We ran GGA-PBEsol on HfMoN2 [P-3m1] and found that its lattice parameter a is 2.927 Å, its cell length c is 5.770 Å, its crystallographic density Dx is 11.73 g/cm³ and its mean NN distance is 2.206 Å. When a sheet of Bi₅SbTe₉ (+0.5% in-plane biaxial strain) is calculated with GGA-PBEsol, the IP is 5.29 eV. When Ta₂TiN₃ [P6̄, #174] is calculated with GGA-PBEsol, the density of states within about 0.2 eV of the Fermi energy is 0.243 states/eV per atom. We ran GGA-PBE on ordered Hg₀.₂₅Zn₀.₇₅S [P3m1, #156] (ε_biax = +1.5% in the (0001) plane) (remark: doubtful) and found that its static dielectric constant κ is 12.1. When InGa₂Al₂P₅ [Imm2, #44] is calculated with HSE, the calculated minimum direct band gap is 2.251 eV. When delta1-MoN (ε_biax = -2% in the (101̄0) plane) is calculated with SevenNet-0 (machine-learned potential) (remark: without LO-TO splitting), the highest phonon wavenumber at q = 0 (without LO–TO splitting) is 413 cm^-1. When CdZnSSe [P3m1, #156] (pressurized to 2 GPa) is calculated with LDA, the lowest optical phonon frequency at Γ (imaginary shown as negative) is 27.11 cm^-1. When D023 ZrAl₃ is calculated with LDA, the atomic volume is 16.7 Å³ per atom. Experimentally, ZrAl3 (I4/mmm) has a volume of 17.28 Å³/atom (diffraction). When Ba2ZrTiSe6 [Pmm2] is calculated with GGA-PBE, the atomic volume is 28.1 Å³ per atom. When alpha-Fe (pressurized to 2 GPa) is calculated with r²SCAN, the magnetization M is 2.60 Bohr magnetons per atom. Experiment gives Fe (bcc, Im-3m) at ambient pressure a saturation moment per atom of 2.2 μB (0 K). We ran r2SCAN+rVV10 on Na₁₂Au₂CuAgO₈ [Amm2, #38] and found that its calculated Eg is 1.71 eV. When WTi₃Se₅Te₃ [P3m1, #156] (pressurized to 2 GPa) is calculated with r²SCAN, the density of states within about 0.4 eV of the Fermi energy is 0.467 states/eV per atom. When a sheet of ZrS₂ is calculated with PET-MAD-S 1.6 (machine-learned potential), the mean 2D Young's modulus is 73.86 N/m. When SnGe2Te3 [Cm] (-1% biaxial strain in the (100) plane) is calculated with HSE06@PBE, the calculated Eg is 0.40 eV. We ran MACE-MPA-0 (machine-learned potential) on Sr₃HfSnO₇ [I4mm, #107] (ε_biax = +1.5% in the (001) plane) and found that its elastic strain energy is 5.189 meV/atom and its mean in-plane normal stress in the tension-positive convention is 3.620 GPa. When LaFeO3 [R-3c] (at 3 GPa) is calculated with SCAN, the magnetization M is 0.80 Bohr magnetons per atom. In experiments on LaFeO3 (orthorhombic perovskite, Pnma) at ambient pressure, the saturation moment per atom is 0.0088 μB (single crystal, in a saturating field, weak ferromagnetic moment of canted antiferromagnet). We ran r²SCAN on monoclinic BaBiO₃ [C2/m, #12] (ε_biax = +1.2% in the (010) plane) and found that its lattice parameter a is 10.78 Å, its lattice constant b is 6.097 Å, its cell length c is 6.288 Å, its crystallographic density Dx is 7.768 g/cm³, its mean NN distance is 2.274 Å and its minimum first-shell coordination distance d_min of O is 2.135 Å. Experimentally, BaBiO3 (perovskite, C2/m) has a = 4.354 Å (pseudo-cubic cell parameter of monoclinic crystal, powder x-ray diffraction, on the paper's own axes). Experimentally, unstrained BaBiO3 (orthorhombic) has a density of 7.88 g/cm³. When Nb₂CN [R3̄m, #166] (ε_biax = -0.5% in the (101̄0) plane) is calculated with SevenNet-0 (machine-learned potential), the elastic strain energy is 0.690 meV/atom and the mean in-plane normal stress in the tension-positive convention is -2.007 GPa. We ran LDA on GeSSe [C2] (C2 order) (remark: doubtful: it includes the strain energy of another functional's geometry) and found that its total-energy difference E − E(ordered I212121) is 2.162 meV/atom. We ran LDA on ordered Ge₀.₅Si₀.₅O₂ [Cmmm, #65] and found that its calculated Eg is 3.03 eV. We ran PET-OMAD-S (machine-learned potential) on orthorhombic tridymite (SiO2) [C2221] (remark: without LO-TO splitting) and found that its highest phonon wavenumber at q = 0 (without LO–TO splitting) is 1231 cm^-1. In the lab, SiO2 (P42/mnm) shows a highest zone-centre phonon of 966.2 cm⁻¹ (Raman). We ran HSE06@PBE on InGa₇Se₄S₄ [Cm, #8] (+2% [010] uniaxial strain, lateral dimensions fixed) and found that its calculated minimum direct band gap is 1.618 eV. We ran SevenNet-0 (machine-learned potential) on CoNiGeSi [P2₁, #4] (ε_biax = -1% in the (010) plane) and found that its elastic strain energy is 1.570 meV/atom and its mean in-plane normal stress in the tension-positive convention is -2.127 GPa. When SnO₂ [Pbca, #61] (at the lattice parameters of TiO₂) is calculated with r²SCAN, the calculated minimum direct band gap is 2.803 eV. Experimentally, unstrained SnO2 (rutile, P42/mnm) has a band gap of 3.7 eV.